Benchmark for V6C5 (P3112)

Volume. Calculations give 9.7 Å³/atom with DFT-r2SCAN and 9.49 Å³/atom with DFT-PBEsol. In the lab it is 9.79 Å³/atom (diffraction).